Computed values

compound  symmetry  case  method  remark  result  observed
pyrite-type SnO2  Pa-3  +0.5% uniaxial strain along [111]  DD-RSH-CAM  -  calculated lowest direct band-gap energy E_dir 3.806 eV  unstrained SnO2 (rutile, P42/mnm): band gap 3.8 eV (powder, UV-vis-NIR diffuse reflectance)
orthorhombic Sb1 Ta2 Ti1  Ama2  -  DFT-PBEsol  doubtful  electron-phonon coupling parameter 1.032; electron mean free path (EMFP) at room temperature 1.308 nm  -
SnZrCl6  R-3  -  DFT-PBEsol  -  static k value 37.8  -
rhombohedral Bi3 Sb1 Se2 Te4  R3m  -  WC  -  calculated bandgap 0.45 eV  -
rhombohedral Ir1 K1 Se2  R3m  -  DFT-HSE06  -  calculated bandgap 1.93 eV  -
hexagonal Pd1 Pr1 Sn1  P-62m  -  DFT-PBEsol  -  ΔHf -0.88 eV atom⁻¹  -
monoclinic Be2 Cd1 Se2 Te4 Zn3  C2  -  TASK  -  calculated lowest direct band-gap energy E_dir 2.537 eV  -
KLi2P  R-3m  -  DFT-HSE06  -  ΔHf -0.61 eV atom⁻¹  -
trigonal Cd7 Mg1 S1 Se7  P3m1  -1.5% equibiaxial strain in (0001)  DFT (LDA)  -  volume 26.2 Å3/atom  -
hexagonal S1 Sc1  P63/mmc  -  DFT-r2SCAN  -  mass density 3.550 g/cc; ⟨dNN⟩ 2.625 angstrom; unit-cell parameter a 3.614 angstrom; unit-cell edge length c 6.371 angstrom; average of the 6 shortest interatomic distances from the S site 2.625 angstrom  S1 Sc1 (Fm-3m): density 3.59 g/cm³ (pycnometry)
rhombohedral Ca1 Se3 Te1 Zn3  R3m  -  DFT-HSE06  -  ΔHf -1.00 eV atom⁻¹  -
rhombohedral O12 W1 Y6  R-3  +2.4% axial strain in the [0001] direction  PET-MAD-S 1.6 (machine-learned potential)  -  strain energy per atom 4.843 meV per atom; uniaxial stress (tension positive) 4.665 GPa  -
orthorhombic Al2 Ca1 Te4  Cccm  -  PBEsol+D3  doubtful: it includes the strain energy of another functional's geometry  ΔHf -0.73 eV atom⁻¹  -
tetragonal B2 Ir2 La1 N1  I4/mmm  -  DFT-PBEsol  -  ΔHf -1.00 eV atom⁻¹  -
rhombohedral Ge2 Pb3 Se2 Te3  R3m  -  DFT-PBEsol  -  lowest optical phonon frequency at Γ (imaginary shown as negative) -26.29 cm⁻¹  -
Cu2Bi2O2SSe  P4mm  +2.4% uniaxial strain along [001], other dimensions held  HSE06+D3(BJ)  -  calculated bandgap 1.39 eV  unstrained BiCuOS0.5Se0.5 (alloy, P4/nmm): band gap 0.89 eV (infrared diffuse reflectance)
rhombohedral Au3 Cs3 P2  R-3m  +1.5% axial strain in the [11-20] direction  DFT-r2SCAN  -  lowest optical phonon frequency at Γ (imaginary shown as negative) 31.74 cm⁻¹  -
rhombohedral Ba1 Br1 P1 Sr1  R3m  -  DFT-HSE06  -  calculated bandgap 2.39 eV  -
sinoite (Si2N2O)  -  -1.5% equibiaxial strain in (010)  DFT-PBEsol  -  lowest optical phonon frequency at Γ (imaginary shown as negative) 187.8 cm⁻¹; average lattice thermal conductivity at room temperature 71.94 W m-1 K-1; mean κ_lat of the monoisotopic crystal at room temperature 72.92 W m-1 K-1  -
Heusler Co2MnSb  -  at 1.5 GPa  DFT-r2SCAN  -  lowest optical phonon frequency at Γ (imaginary shown as negative) 202.2 cm⁻¹  -
27R-SiC  -  +2% axial strain in the [0001] direction  DFT-r2SCAN  -  strain energy per atom 7.103 meV per atom; uniaxial stress (tension positive) 10.87 GPa  -
cubic Ag3 O4 Sb1  P-43n  -  DFT-HSE06  -  frequency of the highest optical mode at Γ in the computed cell 711.0 cm⁻¹  -
orthorhombic Bi1 In1 O3  Pnma  -  HLE16  -  mean electronic dielectric constant ε∞ 5.093; n_avg (long-wavelength limit, mean over directions) 2.257  -
tetragonal Ba3 O4 Pt1  I4/mmm  +1% biaxial (001) strain at constant perpendicular cell length  PET-OMat-S+D3(BJ) (machine-learned potential)  without LO-TO splitting  highest phonon wavenumber at q = 0 (without LO–TO splitting) 585 cm⁻¹  -
orthorhombic F3 Li2 Rb1  Immm  -  DFT-HSE06  -  calculated lowest direct band-gap energy E_dir 9.476 eV; hole effective mass (harmonic mean over directions) 2.209 m_0; VRH shear modulus G 18.40 GPa; Young's modulus E in the Hill approximation 48.98 GPa; Poisson's ratio (Voigt–Reuss–Hill average) 0.331  -
In3GaAsBi3  R3m  -  DFT-r2SCAN  without LO-TO splitting  highest phonon wavenumber at q = 0 (without LO–TO splitting) 197 cm⁻¹  -
monoclinic Ba1 Ca2 Pb3 S6  C2/m  -  TASK  -  hole effective mass (harmonic mean over directions) 0.416 m_0  -
tetragonal As2 Mg2 Sr1  I4/mmm  -  DFT-HSE06  -  calculated bandgap 1.02 eV  -
monoclinic Al1 As1 Ga3 N3  Cm  -  DFT-r2SCAN  -  volume 13.5 Å3/atom  -
rhombohedral F6 Sr1 Ti1  R-3m  -2.25% biaxial (0001) strain at constant perpendicular cell length  HISS  -  calculated bandgap 7.54 eV  -
cubic Al7 Hf1  Fm-3m  -  OFR2  -  volume 16.5 Å3/atom  -
LaAlF6  R-3  -  DFT-PBEsol  doubtful  hole effective mass (harmonic mean over directions) 6.852 m_0  -